Computed values

Compound; Symmetry; Theory; Remark; Result; measured
CrIrSe; Cmcm, No. 63; rVV10; without LO-TO splitting; highest-frequency Γ mode without LO–TO splitting 320 cm^-1; -
In₃Al₂As₂NP₂; Cm, No. 8; r2SCAN; -; cell volume per atom 21.9 Å³/atom; -
Pd3In; Pmmn; r2SCAN; -; heat of formation -0.50 eV per atom; Pd3In (I4/mmm): formation enthalpy = -212.6 kJ/mol, or -0.5509 eV/atom (powder, 320 K, liquid-tin solution calorimetry)
Sr₃Sc₂Li₂O₅Se₂; I4/mmm, No. 139; r2SCAN; -; calculated E_gap 3.81 eV; -